formula  symmetry  system  method  result  expt.
Ba₂PbUO₆  Fm3̄m  -  LAK  directional harmonic mean hole mass ⟨1/m_h*⟩⁻¹ 1.660 m_e  -
WRuCo₄  F4̄3m  -  LDA (VWN)  magnetic moment per atom 0.41 μB/atom  -
IrRh₅Al₈  P2/m  -  PBEsol  volume per atom 14.7 Å^3/atom  -
KPH  P1  -  HSE06  Debye temperature Θ_D from the average sound velocity 207.1 K  -
cubic CaTiO3  Pm-3m  -  WC  volume per atom 11.4 Å^3/atom  CaTiO3 (Pnma): volume 11.17 Å³/atom (diffraction)
Ru₇Co  Fm3̄m  -  SevenNet-l3i5 (machine-learned potential)  formation energy per atom 0.13 eV/atom  -
AlBiS  C2/m  on the lattice of InBiS  HSE06+D3(BJ)  calculated bandgap energy 1.40 eV  -
GeHf6C6Sn  R3m  -  r2SCAN  calculated density 9.299 g/cc; ⟨d_NN⟩ 2.183 angstrom; unit-cell edge length a 3.520 angstrom; unit-cell parameter c 66.60 angstrom; average Hf-site bond length (first coordination sphere) 2.158 angstrom  -